When Ag3As11 (silver arsenide) (Cm) is calculated with r²SCAN, the electron effective mass is 0.21 m_e.
When CuAgZnSiSTe3 (P1) is calculated with HISS, the bulk modulus is 56 GPa.
When AgPtSb (F-43m) is calculated with LDA, the bulk modulus is 132 GPa.
When Li2ZnSiS2Se2 (C2) is calculated with DD-RSH-CAM, the calculated smallest direct gap is 4.155 eV.
We ran r²SCAN on GaAlSb2 (gallium aluminum antimonide) (R3m) (P = 2 GPa) and found that its volume is 28 Å³/atom.
We ran PBEsol on CdIn4Bi4S (R3m) and found that its shear modulus (Hill average) is 13.84 GPa, its Young's modulus (Hill average) is 36.93 GPa, its elastic constant C11 is 58.12 GPa, its elastic constant C12 is 28.56 GPa, its elastic constant C13 is 24.43 GPa and its elastic constant C33 is 63.26 GPa.
We ran MACE-MPA-0 (machine-learned potential) on ZrSnO4 (P212121) and found that its formation energy is -2.6 eV/atom.
When Ir2AgAuSn8 (I4/mmm) (+2.25% shear strain between [001] and [100]) is calculated with r²SCAN (remark: without LO-TO splitting), the highest zone-center phonon is 169 cm-1.
We ran LDA on orthorhombic AgCNS (Pnnm) (biaxially strained by -3% in the (001) plane, cell otherwise fixed) and found that its calculated band gap is 2.1 eV. In the lab, AgCNS (C2/c) shows a band gap of 3.4 eV (powder, nanostructure, diffuse reflectance).
We ran optB88-vdW on Ca4GeSe5 (I4) and found that its formation energy is -1.8 eV/atom.
We ran LDA on potassium metagallate (P6_3/mmc) (cell parameters taken from KScO2) and found that its lowest optical phonon at the zone centre (negative if imaginary) is 57.44 cm⁻¹, its mean electronic relative permittivity is 3.933, its long-wavelength refractive index (mean over directions) is 1.983 and its birefringence (extraordinary less ordinary index) is -0.166.
We ran r²SCAN+rVV10 on ZrHfS3Se (P3m1) and found that its hole mass (harmonic mean over directions) is 0.328 m_e.